Simulation summary

## InAu4Pd, (100) film, about 9 Å thick (on the ordered crystal's own axes)
DFT-PBEsol results
remark: doubtful
density of states within about 0.2 eV of the Fermi level: 0.497 states/eV per atom

## ordered InP0.5As0.5 (No. 29), (100) face, 3.6 Å film
DFT-PBEsol results
ionization potential: 5.5 eV

## antifluorite magnesium methanide
DFT-r2SCAN results
longitudinal speed of sound in a polycrystal: 9.255 km/s
transverse speed of sound in a polycrystal: 5.921 km/s
elastic Debye temperature: 817.8 K

## ordered Hf0.5Zr0.5NbN2 (No. 156), neutral missing Hf atom (v(Hf)), 32-atom cell, from the pure elements
DFT-r2SCAN results
formation energy: 2.9 eV

## PdSc3O (No. 63), neutral missing Sc atom (v(Sc)) (15-fold site), 30-atom cell
PBEsol+DMFT results
largest lasting moment of a d shell in the paramagnet: 0.012 μB
largest instantaneous moment of a d shell: 0.775 μB

## WTaN2 (No. 36)
r²SCAN+D3(BJ) results
volume: 10 Å³ per atom

## AlPt6Mg5 (No. 71), substitutional Fe impurity at the Pt site (Fe(Pt)) (13-fold site), 1 in 12
PBEsol+DMFT results
largest lasting moment of a d shell in the paramagnet: 2.169 μB
largest instantaneous moment of a d shell: 2.411 μB

## SnNi2Nb (No. 225)
DFT-r2SCAN results
volume: 15 Å³ per atom
experiment: volume 14.74 Å³/atom (diffraction)

## Sn2CaO3 (No. 62), sheet, 1 layer
TPSS results
ionization potential: 4.9 eV

## Co3Ti2Sc (No. 123), (101) face, 11.3 Å film
SevenNet-0 (machine-learned potential) results
surface energy: 1.9 J/m²

## In3CoSc3Ge2 (No. 189), (10-10) face, 6.1 Å film
DFT-r2SCAN results
mean distance to the nearest neighbour: 2.715 Å
distance between the film's outermost nuclei: 4.456 Å
shortest distance between two atoms: 2.678 Å

## PdGeS3, Fe substituting for Pd in a sheet, 1 in 4
DFT-PBEsol results
lattice constant a: 3.444 Å
lattice constant b: 5.886 Å
mean distance from the doped site to its 4 nearest neighbours: 2.250 Å

## Zn2Ni3Hf (No. 164), (10-10) face, 3.6 Å film
DFT-PBEsol results
density of states within about 0.2 eV of the Fermi level: 0.469 states/eV per atom

## PbMnTeO6 (No. 149)
DFT-r2SCAN results
remark: not the ground state
formation energy: -1.5 eV per atom

## InRhZrMg (No. 216), (110) face, 7.0 Å film
vdW-DF-C09 results
remark: doubtful: it includes the strain energy of another functional's geometry
surface energy: 1.7 J/m²

## Sn3NiRh2La3 (No. 189), (10-10) face, 12.9 Å film
PBEsol+DMFT results
calculated band gap: 0.0 eV

## NiAs-type scandium monotelluride (No. 194), (11-20) face, 14.1 Å film
DFT-r2SCAN results
surface energy: 0.8 J/m²

## ordered Sn0.375Si0.125Ge0.5 (No. 38), neutral Ge-on-Sn antisite (Ge(Sn)) (next to 2 Ge and 2 Sn), 32-atom cell, from the pure elements
DFT (LDA) results
remark: doubtful: it includes the strain energy of another functional's geometry
formation energy: 0.0 eV

## Pd2Pt5Mg (No. 139), (100) face, 3.9 Å film
r²SCAN+SOC results
remark: doubtful
density of states within about 0.2 eV of the Fermi level: 1.129 states/eV per atom

## IrTiSi (No. 62)
DFT-r2SCAN results
density of states within about 0.4 eV of the Fermi level: 0.608 states/eV per atom

## NaAg3ZrSe3S (R3m)
DFT-r2SCAN results
volume: 27 Å³ per atom

## Au4Fe, (101) film, about 8 Å thick ({551} on the underlying cubic axes), with Ag for the outermost Au
DFT-r2SCAN results
work function: 4.6 eV

## SnNbS2Se2 (No. 164), substitutional Bi impurity at the Sn site (Bi(Sn)), 1 in 4
HSE06+D3(BJ) results
substitution energy: 1.7 eV

## Ag2Ba2S2Se (No. 2), substitutional Te impurity at the S site (Te(S)), 1 in 10
DFT-r2SCAN results
lattice constant a: 4.492 Å
lattice constant b: 6.399 Å
lattice constant c: 7.765 Å
mean distance from the doped site to its 2 nearest neighbours: 2.763 Å
change in volume per atom: 1.633 %